Computed values

In the lab, KNbO3 (P4mm) shows a volume of 12.98 Å³/atom (diffraction). rhombohedral KNbO$_3$ was studied in MACE-MPA-0 (machine-learned potential), where its volume equals 13.7 Å³/atom.